{"formula": "NbWSe4", "sg": "P-6m2", "case": "neutral Se vacancy (next to 3 W), 24-atom cell, from the pure elements", "xc": "rev-vdW-DF2", "defect formation energy [eV]": 3.44}
{"formula": "Na4MgZnSi2O8", "sg": "P1, #1", "xc": "HSE06@PBE", "computed E_g [eV]": 5.38}
{"formula": "ordered Si0.25Ge0.75 (11-20)", "sg": "R3m, #160", "case": "H-passivated thin film, t = 6.0 Å", "xc": "HSE06@PBE", "electron affinity (EA) [eV]": 3.07}
{"formula": "AgInSeS", "sg": "I212121, #24", "xc": "DFT (PBE)", "ΔH_mix relative to AgInSe2 (I-42d) and AgInS2 (I-42d) [meV per atom]": 3.984}
{"formula": "Mg3ZnO4", "sg": "P21/m", "case": "N substituting for O (next to 3 Mg and 3 Zn), 1 in 16", "xc": "DFT (PBE)", "unit cell dimension a [Å]": 5.221, "unit cell dimension b [Å]": 3.021, "c [Å]": 10.07, "average nearest-neighbor distance at the 6-coordinate dopant site [Å]": 2.140, "volume change per atom [%]": 0.435}
{"formula": "Ag3Cu3Sn2", "sg": "Pmm2, #25", "case": "(100) biaxial strain ε_∥ = -0.75%, ordered-cell indexing", "xc": "DFT-LDA", "unit cell dimension a [Å]": 4.482, "unit cell dimension b [Å]": 5.672, "c [Å]": 4.853}
{"formula": "CoAg (11-20)", "sg": "P-6m2, #187", "case": "6.8 Å thick layer", "xc": "RPBE", "workfunction [eV]": 4.11}
{"formula": "Ti2RuNiSi2", "sg": "R-3m", "case": "neutral Ni interstitial, 24-atom cell", "xc": "DFT-LDA", "density of states within about 0.4 eV of the Fermi energy [states/eV per atom]": 0.650}
{"formula": "cubic palladium diselenide (0 1 0)", "case": "12.5 Å thick layer", "xc": "DFT (PBE)", "workfunction [eV]": 4.93, "observed": "PdSe2 (puckered pentagonal layered, Pbca): work function = 4.88 eV (film, 20 layers, Kelvin probe force microscopy)"}
{"formula": "ThSc3", "sg": "Pm-3m, #221", "xc": "r2SCAN+rVV10", "volume [Å^3/atom]": 26.3}
{"formula": "Si7C", "sg": "C2/m, #12", "case": "neutral vacancy on the Si sublattice (site 1 of 7), supercell size: 32 atoms", "xc": "DFT (PBE)", "density of states within about 0.4 eV of the Fermi energy [states/eV per atom]": 0.146}
{"formula": "La3Ni2B2N3 (1 0 0)", "sg": "I4/mmm, #139", "case": "5.6 Å thick layer", "xc": "PET-OMat-S (machine-learned potential)", "surface energy γ [J/m2]": 1.40}